Calculated properties

1. Sr2ZnOsO6 (P4/mmm): PET-OMat-S (machine-learned potential) VRH shear modulus G 50.96 GPa, isotropic Young's modulus in the Voigt–Reuss–Hill (VRH) scheme 133.3 GPa, elastic stiffness constant C11 159.1 GPa, elastic stiffness constant C12 70.33 GPa, elastic stiffness constant C13 91.36 GPa, elastic stiffness constant C33 252.8 GPa
2. Ti₂SnO₆ (C2), ε_biax = +2% in the (001) plane: r²SCAN (remark: doubtful) effective mass of electrons 1.94 m_0
3. InAlN₂ (P3m1): PBE0@PBE theoretical electronic band gap 1.86 eV [expt.: Al0.5In0.5N (alloy, wurtzite, P63mc): optical gap = 2.56 eV (film, sputtered on sapphire, degenerate n-type 10^20-10^21 cm-3, Burstein-Moss shifted)]
4. Ga₃Te₂S (P3̄m1), P3̄m1 chemical order, 33% hetero-pairs: SCAN DOS within ~0.4 eV of EF 0.395 states/eV per atom
5. HfNiGe₂Si₂ (F222): r²SCAN DOS within ~0.2 eV of EF 0.536 states/eV per atom
6. CdZrO₂Br₂ (P4mm), external pressure of 1 GPa: PBE+D3(BJ) relative volume change -2.872 %
7. HfSSe (P2/m), ε_biax = +2.25% in the (100) plane: GW (G₀W₀@LDA) theoretical electronic band gap 1.15 eV
8. SnCdSSe (Pm): optB88-vdW DOS within ~0.2 eV of EF 0.077 states/eV per atom
9. CoV₂RuO₆ (R3): r²SCAN (remark: doubtful) DOS within ~0.2 eV of EF 0.446 states/eV per atom, spin polarization near the Fermi level 99.99 %, maximum atom-resolved spin moment 2.530 μ_B
10. TiVSi₂ (Pmm2), ε_biax = -1.2% in the (010) plane: r²SCAN maximum distance from V to its first-shell neighbors 2.864 Å, strain perpendicular to the (010) plane 1.253 %
11. In₂SeS, atomically thin sheet: HSE theoretical electronic band gap 2.72 eV
12. PbCd4Se5 (Imm2): DFT-LDA lattice parameter a 4.292 Å, b-axis lattice constant 22.26 Å, unit-cell parameter c 6.096 Å, calculated density 5.998 g cm⁻³, average nearest-neighbor distance ⟨dNN⟩ 2.636 Å
13. Tl₂AuNiSn₂ (Pna2₁): GGA-PBE maximum atom-resolved spin moment 0.000 μ_B
14. HfPtSe₄ (P2/m), uniaxial strain ε = +1.5% along [001]: PBE+rVV10L (remark: doubtful: the gap is so narrow that the bands may be crossed or inverted) theoretical electronic band gap 0.05 eV
15. ferroelectric LiNbO₃ (R3c): GGA-PBEsol formation energy -2.68 eV per atom [expt.: formation enthalpy = -1365.2 kJ/mol (hexagonal, 298 K)]
16. NiBi2PbO6 (R3): PBEsol+U maximum atom-resolved spin moment 1.716 μ_B
17. zincblende ZnS (F4̄3m): GGA-PBEsol volume per atom 19.1 Å³ per atom [expt.: volume = 20.51 Å³/atom (diffraction)]
18. SrCaNb₂O₆ (P4/mmm): GGA-PBE (remark: doubtful: it includes the strain energy of another functional's geometry) formation energy -2.76 eV per atom
19. MgZnSn₄O₁₀ (Amm2), under biaxial strain of +2% in the (001) plane, other dimensions fixed: r²SCAN (remark: doubtful) hole conductivity effective mass (directional harmonic mean) 1.658 m_0
20. Ge₃Sn (P4̄m2), uniaxial strain ε = -2.4% along [110]: GGA-PBE volume per atom 26.6 Å³ per atom
21. Li₂BiNbO₆ (R3), uniaxial strain ε = +1% along [0001]: GGA-PBEsol (remark: doubtful) hole conductivity effective mass (directional harmonic mean) 2.383 m_0
22. GeSe, atomically thin sheet, uniaxial strain of -1% in the sheet plane, transverse to the shortest primitive vector: HSE electron affinity (EA) 3.19 eV
23. alpha-LiH2N (I-4), -1.5% biaxial strain in the (110) plane: GGA-PBEsol lowest ω_opt(Γ) (< 0 if imaginary) 107.7 1/cm, ⟨ε∞⟩ 2.845, static refractive index n(0) averaged over directions 1.687
24. Ce₂AuO₄ (I4/mmm): GGA-PBEsol volume per atom 14.2 Å³ per atom